* Tl2BrCl (I41md): r2SCAN+rVV10 density 6.94 g/cm³, energy above competing phases 26 meV/atom, cohesive energy 2.93 eV/atom
* SrHCl (P4/nmm): G0W0 with the Bethe-Salpeter equation (from r2SCAN) computed optical gap by G0W0 and the Bethe-Salpeter equation 5.90 eV, energy of the lowest direct exciton by G0W0 and the Bethe-Salpeter equation 5.90 eV, computed binding energy of the exciton that the optical gap counts 0.52 eV
* K2Ti2O5 (P4/nmm): HSE computed least direct gap 4.73 eV
* NaSbF6 (R-3): r²SCAN density 3.54 g/cm³, energy above competing phases -193 meV/atom, cohesive energy 3.84 eV/atom
* Cu2ZnTiS4 (I-4): r²SCAN volume 20.6 Å³ per atom
* Ti2Fe2AlC3 (P63/mmc): r²SCAN density 5.37 g/cm³, cohesive energy 6.08 eV/atom, states at Fermi level 0.247 per eV per atom
* Cs2Mn7Sb4Te2 (Cmm2): r2SCAN+rVV10 computed least direct gap 0.48 eV
* TlNdTe2 (R-3m): r2SCAN+rVV10 (remark: 4f moments left out) net magnetic moment 0.00 μB per atom
* CdTeO3 (R-3): r2SCAN+rVV10 volume 16.3 Å³ per atom [experimental value: CdTeO3 (Pnma): volume 14.95 Å³/atom (293 K, diffraction)]
* NaTlMnO4 (P-3m1): r²SCAN density 5.55 g/cm³, cohesive energy 4.01 eV/atom, states at Fermi level 0.46 per eV per atom
* TlSrPbTaO6 (P21): r²SCAN density 9.13 g/cm³, energy above competing phases 48 meV/atom, cohesive energy 5.40 eV/atom
* CuCdPS4 (I-4): r²SCAN formation energy -0.48 eV per atom
* MnSn(BO3)2 (R-3): r2SCAN+U computed least direct gap 3.13 eV
* PdPtSe2 (P42/m): r²SCAN bulk modulus 112 GPa
* KCuSe (P-6m2): HSE computed least direct gap 1.45 eV
* Ta4CoAs (I422): r²SCAN formation energy -0.38 eV per atom
* ReCl4 (Fdd2): r2SCAN+rVV10 largest atomic moment 1.50 μB, magnetisation 0.00 T, lead of parallel spins over the best other order -67 meV per magnetic atom
* NiTeCl (P42/mmc): r²SCAN volume 22.8 Å³ per atom
* Li3CdZn2Sb3 (Imm2): r2SCAN+rVV10 volume 22.1 Å³ per atom
* Na2FeAgAs2 (P-4m2): r²SCAN volume 20.4 Å³ per atom
* Na8Ta2O9 (P-1): GGA-PBE computed least direct gap 2.43 eV
* Cu3Cd2Sn (P63/mmc): r²SCAN formation energy 0.07 eV per atom
* Sc2NiSi2 (C2/m): GGA-PBE formation energy -0.87 eV per atom
* LaI3 (Cmcm): r2SCAN+rVV10 net magnetic moment 0.00 μB per atom